Q: What does r2SCAN+U give for TiVO4 in C2221?
A: The average volume per atom is 11.2 A^3/atom.

Task: estimate the r²SCAN result for orthorhombic WB (ISPIN = 1).
Answer: average volume per atom 10.3 A^3/atom
As measured, WB (I41/amd) has a volume of 10.27 Å³/atom (diffraction).

Task: estimate the HSE result for HfSr6O8 in Fm-3m, #225.
Answer: average volume per atom 17.3 A^3/atom

Q: What does r²SCAN give for GeMoO2 in P-1, #2 (ISPIN = 1)?
A: The average volume per atom is 12.3 A^3/atom.